DFT results

Calculations on CsRe(H3PO4)(HPO4)2 in P-1, No. 2 with r²SCAN and HSE06 yield a highest polar LO phonon frequency of 3344 1/cm. With HSE06 hybrid DFT, we obtain for LTO La2CuO4 a high-frequency relative permittivity of 4.76, a n of 2.18, a Δn of 0.048, a reflectance in the transparent region below the gap of 0.138 and an α_e of 12.7 Å³ per formula unit. Experimentally, it has an electronic permittivity of 5. With r²SCAN+U, we obtain for MgVO3 in Cmcm, No. 63 a ∂P_a/∂T at constant strain at 300 K of 0.96 MPa/K, a ∂P_b/∂T at constant strain at 300 K of 0.09 MPa/K and a thermal pressure slope ∂P_th/∂T along c at 300 K of 0.73 MPa/K. With r2SCAN meta-GGA, we obtain for Ta2S in Pbcm (at 300 K) (remark: metallic, and in good metals electrons carry most of the heat; the lattice part leaves out scattering by electrons, so may be too high) a lattice thermal conductivity along the a axis within a single 100 nm grain of 4.8 W/(m·K), a κ_L ∥ b (within one 100 nm grain) of 7.3 W/(m·K) and a lattice thermal conductivity κ_L of an individual 100 nm crystallite along the c axis of 2.6 W/(m·K). Calculations on MnPd4PtP in P4/mmm, No. 123 with GGA-PBEsol yield a bulk resistivity at room temperature of 8.4 μΩ cm. With r2SCAN meta-GGA, we obtain for CsVO2(SeO3) in P2_1, No. 4 a main Raman peak position of 824 1/cm, an area fraction of the most intense Raman line in per cent of 11, a Raman scattering efficiency of the most intense mode of 130 ×10⁻⁹ per cm per sr, a Raman efficiency (total) of 1200 ×10⁻⁹ per cm per sr and an average electronic contribution to the dielectric constant of 3.11. With r2SCAN meta-GGA, we obtain for monoclinic RbTaO3 an E above hull of 0.0 meV atom⁻¹, an E_coh per atom of 6.30 eV/atom, a crystallographic density D_x of 6.27 g/cm3 and a ΔE_f with SOC of -2.851 eV/atom. Calculations on gehlenite Ca2Al2SiO7 with r2SCAN meta-GGA (remark: without LO-TO splitting) yield a maximum zone-center phonon frequency (no LO-TO splitting) of 1011 1/cm. With r2SCAN meta-GGA, we obtain for BaAl4O7 in Pmn2_1, No. 31 (T = 300 K) a phononic part of the thermal conductivity for heat flow along the crystallographic a axis of 1.6 W/(m·K), a lattice thermal conductivity along [010] of 2.9 W/(m·K) and a phonon thermal conductivity parallel to c of 3.2 W/(m·K). Calculations on SrSnS2 in Cm, No. 8 with HSE06 hybrid DFT yield a high-frequency relative permittivity of 9.17, a n of 3.03, a Δn of 0.553, a reflectance in the transparent region below the gap of 0.254 and an α_e of 18.3 Å³ per formula unit. Calculations on orthorhombic MgAlB14 with r2SCAN meta-GGA yield an rms displacement of Mg along the a axis at 298 K of 0.159 angstrom, an rms displacement u_rms of Mg along [010] at T = 298 K of 0.107 angstrom, an rms thermal displacement of Mg atoms parallel to c at 298 K of 0.082 angstrom, an rms displacement of Al along the a axis at 298 K of 0.061 angstrom, an rms displacement u_rms of Al along [010] at T = 298 K of 0.061 angstrom and an rms thermal displacement of Al atoms parallel to c at 298 K of 0.083 angstrom. With r2SCAN meta-GGA, we obtain for Cs3Rh2F9 in P6_3/mmc, No. 194 a maximum phonon wavenumber of 596 1/cm, a ⟨ω_ph⟩ of 235 1/cm, a Debye temperature from the mean phonon frequency of 450 K, a largest gap in the vibrational density of states (VDOS) of 98 1/cm, an E_ZPE of 43.6 meV atom⁻¹ and a constant-volume specific heat capacity at 298 K of 0.390 kJ/(kg K). With r²SCAN+rVV10, we obtain for C18H20CoN4O6 in P-1, No. 2 an average second-order on-site IFC of N atoms of 741 N/m, an average second-order on-site IFC of H atoms of 235 N/m, an average second-order on-site IFC of Co atoms of 191 N/m, an average second-order on-site IFC of C atoms of 811 N/m and an average second-order on-site IFC of O atoms of 452 N/m. With r2SCAN meta-GGA, we obtain for columbite-type ZnV2O6 (T = 600 K) a lattice thermal conductivity along the a axis within a single 100 nm grain of 1.8 W/(m·K), a κ_L ∥ b (within one 100 nm grain) of 1.6 W/(m·K) and a lattice thermal conductivity κ_L of an individual 100 nm crystallite along the c axis of 2.8 W/(m·K). Calculations on BaAl2Si2O8 in P21/c (at 300 K) with r2SCAN meta-GGA yield a phononic part of the thermal conductivity for heat flow along the crystallographic a axis of 3.7 W/(m·K), a lattice thermal conductivity along [010] of 3.2 W/(m·K) and a phonon thermal conductivity parallel to c of 3.6 W/(m·K). Experimentally, BaAl2Si2O8 (celsian, C2/c) has a thermal conductivity of 1.42 W/(m K) (bulk mineral average, from water-saturated powder, needle probe) and a thermal conductivity of 1.42 W/(m K) (bulk average, natural mineral, from water-saturated powder, needle probe). Calculations on ZnFe2F6 in P4_2/mnm, No. 136 (T = 300 K) with r²SCAN+U yield a phonon frequency below which 50% of the heat is carried of 73 1/cm and a phonon frequency below which 90% of the heat is carried of 188 1/cm. With GGA-PBEsol, we obtain for Fe13Ge3 in Pm-3m, No. 221 a current-weighted MFP at 300 K of 6.7 nm and a spin polarisation of the current towards the majority spin of 60 %. Calculations on tetragonal PbTiO3 in P4mm with r2SCAN meta-GGA yield a high-frequency relative permittivity of 5.94, an ionic dielectric constant of 34.2, a n of 2.44, a Δn of 0.065, a reflectance in the transparent region below the gap of 0.175 and an α_e of 9.83 Å³ per formula unit. Measurements on it find an electronic permittivity of 6.25 and a refractive index of 2.75 (tetragonal, at 589 nm). With r²SCAN+rVV10, we obtain for CrSbSe3 in P2_1/m, No. 11 (T = 600 K) a lattice thermal conductivity along the a axis within a single 100 nm grain of 1.7 W/(m·K), a κ_L ∥ b (within one 100 nm grain) of 3.1 W/(m·K) and a lattice thermal conductivity κ_L of an individual 100 nm crystallite along the c axis of 0.31 W/(m·K). With r2SCAN meta-GGA, we obtain for Li3TaO4 in P2/c, No. 13 an rms displacement of Li along the a axis at 298 K of 0.122 angstrom, an rms displacement u_rms of Li along [010] at T = 298 K of 0.121 angstrom, an rms thermal displacement of Li atoms parallel to c at 298 K of 0.120 angstrom, an rms displacement of Ta along the a axis at 298 K of 0.062 angstrom, an rms displacement u_rms of Ta along [010] at T = 298 K of 0.063 angstrom and an rms thermal displacement of Ta atoms parallel to c at 298 K of 0.063 angstrom. With r2SCAN meta-GGA, we obtain for HgPdP2O7 in C2/c, No. 15 a Hg RMS displacement per axis at 298 K of 0.120 angstrom, a Pd RMS displacement per axis at 298 K of 0.098 angstrom, a P RMS displacement per axis at 298 K of 0.097 angstrom and an O RMS displacement per axis at 298 K of 0.132 angstrom. With r²SCAN and r²SCAN+rVV10, we obtain for K3InP2 in Ibam a highest polar LO phonon frequency of 286 1/cm. With HSE06 with spin–orbit coupling, we obtain for NiP in Pbca, No. 61 a ratio of c-axis electrical conductivity to relaxation time at 300 K without doping of 130 ×10¹⁸ per Ω m s, a ratio of c-axis electrical conductivity to relaxation time at 600 K without doping of 120 ×10¹⁸ per Ω m s and a ratio of c-axis electrical conductivity to relaxation time at 900 K without doping of 120 ×10¹⁸ per Ω m s. Calculations on NaCrSe2 in R-3m, No. 166 with r2SCAN meta-GGA yield a cell volume per atom of 20.7 Å³/atom. Experiment gives it a volume of 20.34 Å³/atom (4 K, diffraction). With HSE06 with spin–orbit coupling, we obtain for conduction electrons in coulsellite (Na3CaMg3AlF14) a Seebeck coefficient at 300 K and a carrier concentration of 1e+18 cm⁻³ of -420 uV/K, a Seebeck coefficient at 300 K and a carrier concentration of 1e+19 cm⁻³ of -229 uV/K and a Seebeck coefficient at 300 K and a carrier concentration of 1e+20 cm⁻³ of -76 uV/K. With r2SCAN meta-GGA, we obtain for CeOs4P12 in Im-3, No. 204 a Ce RMS displacement per axis at 0 K of 0.038 angstrom, an Os RMS displacement per axis at 0 K of 0.024 angstrom and a P RMS displacement per axis at 0 K of 0.042 angstrom. Calculations on Bi3MnO7 in Pm, No. 6 with r²SCAN+U and HSE06 yield a second-order elastic constant C46 of -17.5 GPa. Calculations on holes in BiP3O9 in C222_1, No. 20 with HSE06 with spin–orbit coupling yield a Seebeck coefficient at 900 K and a carrier concentration of 1e+18 cm⁻³ of 806 uV/K, a Seebeck coefficient at 900 K and a carrier concentration of 1e+19 cm⁻³ of 608 uV/K, a Seebeck coefficient at 900 K and a carrier concentration of 1e+20 cm⁻³ of 409 uV/K and a Seebeck coefficient at 900 K and a carrier concentration of 1e+21 cm⁻³ of 209 uV/K. Calculations on C15 TiCr2 with r2SCAN meta-GGA yield a dimensionless electron–phonon coupling (EPC) strength λ of 0.24, a proportion of the total e-ph coupling strength λ carried by the three lowest-lying branches of 19 %, a T_c of 0.00 K, a superconducting critical temperature T_c (anisotropic calculation) of 0.00 K, an electronic specific heat coefficient γ including electron-phonon enhancement of 4.0 mJ/(K² mol of formula units) and an electronic density of states N(E_F) for both spin directions of 0.46 per eV per atom. With r2SCAN meta-GGA, we obtain for CuInSeS in I2_12_12_1, No. 24 a ⟨ω_ph⟩ of 162 1/cm, a Debye temperature from the mean phonon frequency of 310 K, a largest gap in the vibrational density of states (VDOS) of 37 1/cm, an E_ZPE of 30.1 meV atom⁻¹ and a constant-volume specific heat capacity at 298 K of 0.324 kJ/(kg K). With r2SCAN meta-GGA, we obtain for BeO in P4_2/mnm, No. 136 an electron Fröhlich parameter α_e of 1.54, an electron polaron binding energy of 213 meV, a conduction-band polaron mass of 0.79 m_0, a Fröhlich electron-phonon coupling parameter for holes of 3.12, a hole polaron binding energy of 442 meV and a hole effective mass including the polaron correction of 4.6 m_0. With r2SCAN meta-GGA, we obtain for wurtzite BAs in P63mc a first moment of the normalized boron partial phonon density of states of 637 1/cm and a first moment of the normalized arsenic partial phonon density of states of 242 1/cm.